DFT results

r2SCAN+rVV10 run on SnSe (space group I4/m), (100) surface, 11.4 Å film finished: calculated band gap = 1.42 eV [expt.: bulk SnSe (orthorhombic (GeS-type, Pnma)): band gap = 0.99 eV (single crystal, 20 K, x-polarised optical absorption)]
PBEsol run on HgAsP(112̄0) slab (space group #160), 5.2 Å film finished: average nearest-neighbor distance = 2.571 Å, film thickness (nucleus to nucleus) = 3.154 Å, shortest nearest-neighbor distance = 2.228 Å